First-principles data

| compound | symmetry | system | method | calculated band gap [eV] | experimental value |
|---|---|---|---|---|---|
| La$_{2}$Cu$_{2}$O$_{5}$ | Pbam, orthorhombic | under biaxial strain of +2.4% in the (001) plane, other dimensions fixed | HSE12s+SOC | 0.0 | - |
| tetradecafluoropentacene | P2$_{1}$/c, monoclinic | biaxial ε$_{∥}$ = -3%, (010) plane | HSE06+D3 | 1.3 | C22F14 (P21/c): band gap = 2.5 eV (film, 10 nm) |
| RbCl2 | I4/mmm | -1.5% biaxial strain in the (110) plane | PBEsol | 2.5 | - |
| L10 CoPt | P4/mmm, tetragonal | uniaxial [001] strain of +1%, laterally clamped | HSE06 | 0.0 | unstrained CoPt (phase not stated): band gap = 0 eV (metallic, no gap) |